Simulation summary

| formula | symmetry | case | expt. | method | cell volume per atom [Å^3/atom] |
|---|---|---|---|---|---|
| CTiV | P3m1 | (3,3) superlattice | - | PET-MAD-S 1.6 (machine-learned potential) | 11.9 |
| Ti$_{3}$Ni$_{3}$In$_{2}$Ga | Amm2 | - | - | PBEsol | 14.8 |
| Sc4La3BiO12 | P1 | - | - | PBEsol | 13.2 |
| ordered Cs$_{0.5}$K$_{0.5}$NaSe | P4mm | - | - | r2SCAN | 31.6 |
| Rb$_{2}$CaMgBi$_{2}$ | P$\bar{4}$m2 | - | - | PBEsol | 38.1 |
| LaYTl2S4 | P2/m | +2.4% biaxial strain in the (001) plane | - | PBEsol | 27.2 |
| ordered Ba$_{0.5}$Sr$_{0.5}$MgSi$_{0.75}$Ge$_{0.25}$ | I4mm | - | - | HSE06 | 27.3 |
| Mg3CdTeS3 | R3m | -0.5% uniaxial strain along [11-20] | - | PET-OMat-S (machine-learned potential) | 26.3 |
| MgPbHg$_{2}$S$_{4}$ | Cm | - | - | HISS | 26.5 |
| WTiGeSi3 | P4/mmm | - | - | HSE06 | 14.0 |
| Sr$_{2}$LuAsO$_{6}$ | Fm$\bar{3}$m | - | - | MACE-MPA-0 (machine-learned potential) | 12.9 |
| MoPt$_{3}$Al$_{2}$ | P4/mmm | - | - | BEEF-vdW | 15.0 |
| RbCuZnSe2 | Cmme | - | - | HISS | 26.5 |
| ordered In$_{0.5}$Ga$_{0.5}$P$_{0.5}$Sb$_{0.5}$ | P3m1 | - | - | PBEsol | 26.9 |
| La4Hf3ZrGe4 | C2/m | - | - | r2SCAN | 25.3 |
| AlB2-type LuB$_{2}$ | - | - | volume = 11.26 Å³/atom (diffraction) | r2SCAN+SOC | 11.1 |
| ordered Mg$_{0.4}$Cd$_{0.6}$S$_{0.2}$Te$_{0.8}$ | R3m | - | - | PBEsol | 31.6 |
| LuZrF$_{6}$ | Fm$\bar{3}$m | - | - | LDA | 18.1 |
| Mg$_{3}$Se$_{2}$Te | I$\bar{4}$m2 | - | - | vdW-DF-C09 | 29.0 |
| Cs$_{2}$PdH$_{2}$ | I4/mmm | - | - | HSE06 | 27.9 |
| antiperovskite Ca$_{3}$SnO | - | - | volume = 22.59 Å³/atom (diffraction) | LAK | 23.0 |
| ordered Cs$_{0.25}$K$_{0.25}$Rb$_{0.5}$MgP | I4mm | -1% isotropic strain within the (100) plane | - | LDA | 25.2 |
| MgRhZn | I4mm | - | - | r2SCAN | 14.9 |
| Zr$_{2}$NbRuN$_{4}$ | Pmm2 | - | - | HSE06 | 11.5 |